Simulation summary

Compound, Symmetry, Theory, Remark, Empirical Vickers hardness estimate [GPa], Longitudinal wave velocity of the polycrystalline aggregate [km s⁻¹], Polycrystalline transverse sound velocity [km s⁻¹], Debye temperature from elastic constants [K], measured
zinc-blende gallium arsenide, No. 216, GFN1-xTB (tight binding), -, 4.457, 4.362, 2.432, 279.2, "microindentation hardness 721 kgf/mm² (zinc blende, 20 g load, PMT-3 microhardness tester), longitudinal speed of sound 5.2 km/s (cubic), transverse speed of sound 3.35 km/s (single crystal, 300 K, piezoelectrically active shear mode), Debye temperature 344 K (cubic)"
diamond cubic Si, Fd-3m, EDIP (force field), -, 9.719, 8.943, 5.256, 638.8, "microindentation hardness 1150 kgf/mm², longitudinal speed of sound 9101 m/s, transverse speed of sound 5.32 km/s (298 K, quasi-isotropic), Debye temperature 645 K (cubic, single crystal)"
zinc-blende boron phosphide, No. 216, GFN1-xTB (tight binding), -, 20.38, 10.88, 6.825, 978.0, "microindentation hardness 37 GPa (sphalerite (L.T.)), Debye temperature 985 K"
GeSi7, No. 215, PET-OMat-S (machine-learned potential), -, 8.887, 7.765, 4.677, 560.1, -
Al4P3N, No. 215, GFN1-xTB (tight binding), -, 5.400, 7.221, 3.921, 486.6, -
zinc-blende aluminum nitride, -, PET-MAD-S 1.6 (machine-learned potential), -, 19.97, 10.62, 6.369, 960.0, "AlN (P63mc): longitudinal speed of sound 10.72 km/s (ceramic, hot pressed, 2 um grains, 1% voids), transverse speed of sound 6.27 km/s (typical polycrystalline ceramic, density 3.23 g/cm3), Debye temperature 950 K; AlN (wurtzite, P63mc): Vickers hardness 12.06 GPa"
zinc-blende indium nitride, -, optB86b-vdW, -, 7.529, 5.359, 2.716, 361.0, "InN (P63mc): Vickers hardness 11.2 GPa, Debye temperature 674 K (300 K)"
In3GaAs4, No. 215, SevenNet-0 (machine-learned potential), -, 3.032, 3.712, 1.953, 213.7, -
zinc-blende GaP, F-43m, PET-OMAD-S (machine-learned potential), -, 6.794, 5.769, 3.289, 400.3, "Knoop hardness 950 kgf/mm² (zinc-blende), longitudinal speed of sound 6.32 km/s (298 K), transverse speed of sound 3.75 km/s, Debye temperature 446 K (300 K)"
Ga4As3N, No. 215, GFN1-xTB (tight binding), -, 4.893, 4.561, 2.508, 302.4, -
SnSi7, No. 215, LDA, -, 8.730, 7.268, 4.306, 514.8, -
zinc-blende gallium nitride, No. 216, RPBE+D3, -, 14.04, 7.277, 4.023, 581.3, "Knoop hardness 1830 kgf/mm², or 17.95 GPa (zincblende); GaN (P63mc): longitudinal speed of sound 7.799 km/s (single crystal, average of measured single-crystal elastic constants), transverse speed of sound 4.44 km/s (from the single-crystal elastic constants), Debye temperature 600 K (298 K)"
Al4PAs3, No. 215, GFN1-xTB (tight binding), -, 4.602, 5.600, 2.949, 352.8, -
alpha-germanium, -, GFN1-xTB (tight binding), -, 5.016, 4.794, 2.592, 297.0, "Vickers hardness 8 GPa, longitudinal speed of sound 5.41 km/s, transverse speed of sound 3.26 km/s, Debye temperature 375 K (single crystal, from elastic constants, measured elastic constants)"
indium antimonide-I, -, optB88-vdW, doubtful, 2.801, 3.434, 1.865, 186.2, "Knoop hardness 223 kgf/mm² (zincblende, 300 K), longitudinal speed of sound 3.66 km/s (298 K), transverse speed of sound 1.91 km/s (293 K), Debye temperature 200 K (zincblende, from elastic constants)"
zinc-blende gallium antimonide, No. 216, RPBE+D3, -, 4.458, 4.040, 2.342, 250.3, "Knoop hardness 450 kgf/mm², or 4.41 GPa (25 g load, orientation-dependent), longitudinal speed of sound 4.26 km/s (298 K), transverse speed of sound 2.52 km/s, Debye temperature 265 K"
luzonite-type Ga3InP4, P-43m, PET-OMAD-S (machine-learned potential), -, 5.867, 5.395, 2.989, 357.2, -
B4PN3, P-43m, GFN1-xTB (tight binding), -, 36.34, 13.70, 8.582, 1445, -
B3 aluminum phosphide, -, GFN1-xTB (tight binding), -, 5.719, 7.333, 4.114, 490.2, "Knoop hardness 500 kgf/mm² (zincblende, 300 K), Debye temperature 687 K (300 K)"
Ga4PN3, No. 215, PBEsol, doubtful, 11.63, 6.743, 3.749, 524.2, -
Al4PN3, No. 215, PET-OMAD-S (machine-learned potential), -, 10.95, 9.256, 4.943, 705.5, -
3C-silicon carbide, -, SevenNet-l3i5 (machine-learned potential), -, 18.85, 10.70, 6.277, 945.9, "microindentation hardness 25.5 GPa (β), longitudinal speed of sound 11.2 km/s (cubic), Debye temperature 1200 K (3C, 300 K); SiC (phase not stated): transverse speed of sound 7485 m/s (ceramic)"
In3BP4, No. 215, GFN1-xTB (tight binding), -, 4.211, 5.112, 2.504, 297.2, -
SiGe7, P-43m, PBEsol, -, 7.537, 5.309, 3.188, 370.9, -